r2SCAN predicts that MgScAgTl (F-43m) has a V/N of 20.6 A^3/atom.
PBE+D3(BJ) gives W3MoTe8 (Pmm2) a V/N of 24.2 A^3/atom.
PET-MAD-S 1.6 (machine-learned potential) predicts that TiNbCAl (R3m) has a V/N of 14.2 A^3/atom.
PET-OMat-S (machine-learned potential) predicts that Pt7Ag (Fm-3m) has a V/N of 15.7 A^3/atom.
PBEsol predicts that α-LiH2N (I-4) (at 2 GPa) has a V/N of 7.2 A^3/atom. As measured, LiH2N (I-4) at ambient pressure has a volume of 8.15 Å³/atom (diffraction).
TPSS gives beta-quartz silica a V/N of 14.0 A^3/atom. As measured, SiO2 (P6222) has a volume of 13.23 Å³/atom (diffraction).
GFN1-xTB (tight binding) gives cubic dititanium carbide a V/N of 12.7 A^3/atom.
PBEsol gives Ba2FeMoSe6 (I4/m) (at 3 gigapascals) (remark: doubtful) a V/N of 23.3 A^3/atom.
PBEsol predicts that Bi2AlFeO6 (R3) (+1.5% uniaxial strain along [0001]) (remark: not the ground state) has a V/N of 11.9 A^3/atom.
LDA gives Pd2NiZn (Pmm2) a V/N of 12.8 A^3/atom.
SevenNet-0 (machine-learned potential) predicts that Sn3SSeTe (P3m1) has a V/N of 29.0 A^3/atom.
RPBE+D3 gives Cu2InGaSe4 (I-4) (+2% biaxial strain in the (001) plane) a V/N of 23.6 A^3/atom.